DFT results

brucite (Mg(OH)2)
functional: PET-OMat (a learned potential that was trained on PBE), at its own relaxed structure and not DFT's
ΔH_f: -1.73 eV per atom
experiment: formation enthalpy = -221.9 kcal/mol (brucite, 298 K)

EuIr2Si2 in I4/mmm
functional: vdW-DF3-opt2
unit-cell edge length a: 4.098 Å
cell parameter along the c axis: 10.105 Å
experiment: a = 4.066, c = 10.022 Å (10 K, synchrotron powder diffraction)

hexagonal Na3Sb in No. 194
functional: PBE+D3
V/N: 27.8 Å3/atom
experiment: volume = 29.48 Å³/atom (diffraction)

ZrTe3O8 in No. 206
functional: PBE
V/N: 16.3 Å3/atom
experiment: volume = 15.06 Å³/atom (293 K, diffraction)

CuSe3Br in Pmna
functional: RPBE
remark: it relaxed far from the starting structure
incompressibility: 12 GPa

CsLiSO4 in Pnma
functional: vdW-DF-cx
V/N: 16.2 Å3/atom
experiment: volume = 16.25 Å³/atom (diffraction)

Re2C in No. 194
functional: rVV10
ΔH_f: 0.02 eV per atom

1T-PtS2 in No. 164
functional: r2SCAN
remark: the highest polar mode's
TO(Γ) frequency: 327 cm⁻¹

zinc-blende BeSe in F-43m, on the r2SCAN structure
functional: r²SCAN0
calculated minimum direct energy gap: 6.48 eV
experiment: smallest direct gap = 5.5 eV (zincblende, direct gap at zone centre)

antifluorite Li2Te
functional: HSE06, corrected for spin-orbit coupling
calculated energy band gap: 2.89 eV

BaSn5 in No. 191
functional: LDA
unit-cell edge length a: 5.281 Å
cell parameter along the c axis: 6.974 Å
experiment: a = 5.368, c = 7.097 Å (hexagonal, AlB2-derived variant, 300 K, powder x-ray diffraction with Si internal standard)

NaBrO3 in P213
functional: BLYP
incompressibility: 23 GPa
experiment: bulk modulus = 29.96 GPa (cubic, single crystal, 298 K, Hill average of single-crystal constants, adiabatic, ultrasonic pulse)

L12 ScAl3 in No. 221
functional: PET-MAD (a learned potential that was trained on r²SCAN), at its own relaxed structure and not DFT's
ΔH_f: -0.48 eV per atom
experiment: formation enthalpy = -174 kJ/mol, or -0.451 eV/atom (L12 ordered cubic, 300 K)

Pb2VO2(SeO3)2Cl in No. 4
functional: PBE
ΔH_f: -1.34 eV per atom

rock salt PbSe
functional: PBE0
calculated minimum direct energy gap: 1.32 eV
experiment: smallest direct gap = 0.29 eV (rocksalt, 300 K)

rock salt SrO in No. 225
functional: HSEsol
ε_∞: 3.41
experiment: electronic permittivity = 3.31 (NaCl type)